With LDA (VWN), we obtain for AgLaRu₂Ge₂ (P4mm) a DOS within ~0.2 eV of EF of 0.302 states/eV per atom.
With LDA, we obtain for ScZrRuCo (F4̄3m) a DOS within ~0.2 eV of EF of 0.498 states/eV per atom, a Fermi velocity averaged over the Fermi surface of 3.626 10⁵ m/s, a shear modulus (VRH average) of 68.83 GPa, a modulus of elasticity (Hill average) of 182.8 GPa, an elastic tensor component C11 of 283.7 GPa and an elastic tensor component C12 of 123.2 GPa.
Calculations on ordered TaSi₀.₅Ge₀.₅ (P2/m) with vdW-DF2 yield a DOS within ~0.2 eV of EF of 0.482 states/eV per atom and a Fermi velocity averaged over the Fermi surface of 6.587 10⁵ m/s.
With WC+SOC, we obtain for Au₅Tl (Cmmm) a DOS within ~0.2 eV of EF of 0.316 states/eV per atom.
Calculations on CuIn (P63/mmc) (+3% uniaxial strain along [1-100]) with LDA yield a DOS within ~0.2 eV of EF of 0.412 states/eV per atom, a Fermi velocity averaged over the Fermi surface of 10.60 10⁵ m/s, an elastic strain energy of 1.659 meV/atom and a uniaxial stress (tension positive) of 1.058 GPa.
Calculations on TiZr₂MoN₄ (P3m1) with HSEsol yield a DOS within ~0.2 eV of EF of 0.243 states/eV per atom, a DOS spin polarization near EF of -4.66 % and a largest atomic spin magnetic moment of 0.447 μ_B.
With HSE06, we obtain for Sc₂AuAl (P4/mmm) a DOS within ~0.2 eV of EF of 0.441 states/eV per atom and a Fermi velocity averaged over the Fermi surface of 5.415 10⁵ m/s.
With rev-vdW-DF2, we obtain for Ag₃HF₂ (P3̄m1) a DOS within ~0.2 eV of EF of 0.093 states/eV per atom.
Calculations on CrAu₄ (I4/m) with WC (remark: not the ground state) yield a DOS within ~0.2 eV of EF of 0.515 states/eV per atom, a DOS spin polarization near EF of 31.22 % and a largest atomic spin magnetic moment of 3.575 μ_B. Experiment gives it an ordered moment of 3.2 μB (Au4X structure, for Cr, literature magnetic measurement).
Calculations on CaNiN (P4₂/mmc) with optB86b-vdW yield a DOS within ~0.2 eV of EF of 0.487 states/eV per atom.
Calculations on TaTiGe2Si2 (C2) with AM05 yield a DOS within ~0.2 eV of EF of 0.301 states/eV per atom.
Calculations on Rh₃PtGa₂ (P2/m) with TPSS yield a DOS within ~0.2 eV of EF of 0.692 states/eV per atom.